[PET-OMat-S+D3(BJ) (machine-learned potential)] RbPt₂Se₃ (R3̄m): volume = 26.3 Å³/atom
[PET-MAD-S 1.6 (machine-learned potential)] Sr2PtZn (Amm2): volume = 28.1 Å³/atom
[DFT-r2SCAN] AgTlI2 (I4/mcm): volume = 34.4 Å³/atom [expt.: volume = 33.30 Å³/atom (diffraction)]
[DFT-PBEsol] Cu3Sb (Pm-3m): volume = 14.2 Å³/atom
[SevenNet-0 (machine-learned potential)] Pt₂SeSO₈ (Amm2) (remark: doubtful: it relaxed to a cell whose proportions differ from the given one's by over 8%): volume = 13.4 Å³/atom
[DFT-PBEsol] CsInBr₃ (P1̄): volume = 41.7 Å³/atom
[DFT-PBEsol] LaCO (C2/m): volume = 16.8 Å³/atom
[DFT-r2SCAN] ScBiSe (P4/nmm): volume = 25.0 Å³/atom
[DFT-PBEsol] Ba₄AgP (P2/m): volume = 48.2 Å³/atom
[PET-OMAD-S (machine-learned potential)] MgAgLa₄HgSn (Pmmm) (remark: doubtful: it relaxed to a cell whose proportions differ from the given one's by over 8%): volume = 28.3 Å³/atom
[DFT-PBEsol] CrW₇B₈ (C2): volume = 10.1 Å³/atom
[MEAM (force field)] Co4NiAl5 (P4/mmm): volume = 11.8 Å³/atom
[DFT-PBEsol] MoCrMnAl (F4̄3m): volume = 12.8 Å³/atom
[PET-OMAD-S (machine-learned potential)] Al₅AsTeSe₃ (Imm2): volume = 20.2 Å³/atom
[HSE06+D3] TaI₃Br (C2/m): volume = 36.3 Å³/atom
[DFT-r2SCAN] CsRb₂Ag₃As₂ (R3̄m): volume = 30.9 Å³/atom
[DFT-r2SCAN] BaCoTaO₅ (C2/c): volume = 14.4 Å³/atom
[DFT-PBEsol] MgSc₂N (P6₃/mmc): volume = 17.4 Å³/atom
[DFT-PBEsol] Ti₆Pb₂O (P3̄m1): volume = 16.1 Å³/atom
[DFT-r2SCAN] Sc₂Se₃ (R3̄c): volume = 24.4 Å³/atom
[PET-OMat-S (machine-learned potential)] La₂Pt₈Cu₂AlGa₃ (Pm): volume = 17.8 Å³/atom
[DFT-PBEsol] MgTi2C (R3m): volume = 15.1 Å³/atom
[DFT-r2SCAN] MgCd₅Y₃Ag₃ (Imm2): volume = 21.6 Å³/atom
[DFT-PBEsol] Ba₃CaO₄ (Pm3̄m): volume = 19.2 Å³/atom